Simulation summary

Compound & Space group & System & Functional & Remark & Result & experimental value \\
\hline
trigonal Zr2S3Te & P3m1 & - & PBE+D3(BJ) & - & E_form -1.31 eV/atom & - \\
hexagonal zirconium ruthenium carbide (ZrRuC) & P-62m & - & PBE & - & electronic density of states near the Fermi level (within about 0.2 eV) 0.506 states/eV per atom; VRH shear modulus G 122.7 GPa; VRH Young's modulus 315.9 GPa; elastic tensor component C11 405.1 GPa; elastic tensor component C12 159.7 GPa; elastic tensor component C13 179.6 GPa & - \\
monoclinic magnesium zinc oxide (Mg3Zn5O8) & Pm & - & LDA & - & average volume per atom 11.5 Å3/atom & - \\
hexagonal WSeTe & P-6m2 & -0.5% biaxial strain in the (0001) plane & rev-vdW-DF2 & - & lattice strain Δd/d_0 of the (0001) planes 0.237 % & - \\
monoclinic SnSiO4 & P2 & +1.5% uniaxial strain along [010] & PBEsol & - & average volume per atom 15.0 Å3/atom & - \\
hexagonal tantalum niobium nitride (TaNbN2) & P-6m2 & +5.4% shear strain between [1-100] and [0001] & PBEsol & - & electronic density of states near the Fermi level (within about 0.2 eV) 0.201 states/eV per atom; mean Fermi speed 4.537 10⁵ m/s; strain-induced change in total energy 20.87 meV per atom; σ_shear 11.78 GPa & - \\
orthorhombic Al4GeSiS10 & Pmn2_1 & -0.8% biaxial strain in the (001) plane & HSE06@PBE & - & calculated VBM–CBM gap 3.10 eV & - \\
monoclinic niobium molybdenum chromium nitride (NbMo2CrN4) & P2/m & +2.25% uniaxial strain along [100], other dimensions held & PBEsol & doubtful & net magnetic moment μ 0.07 μB/atom & - \\
TiAl2 & Cmmm & -2.4% uniaxial strain along [100] & PBE & without LO-TO splitting & maximum zone-center phonon frequency (no LO-TO splitting) 358 cm-1 & - \\
trigonal TiSn2S3Se3 & P3m1 & - & r2SCAN+D3(BJ)-ATM & - & E_form -0.79 eV/atom & - \\
MnFeAs & P-62m & +3% biaxial strain in the (10-10) plane & PBE & - & c-axis length 3.442 Å; ρ 7.596 g/cm³; ⟨d_NN⟩ 2.438 Å; shortest As–neighbor distance in the first coordination shell 2.373 Å; longest As–X distance (X = first-shell neighbor) 2.629 Å; lattice strain Δd/d_0 of the (10-10) planes -2.722 % & unstrained MnFeAs (P-62m): a = 6.263, c = 3.544 Å (diffraction) \\
wurtzite magnesia & P6_3mc & +1.12% shear strain between [1-100] and [11-20] & PBEsol & - & strain-induced change in total energy 0.263 meV per atom; σ_shear 0.508 GPa & - \\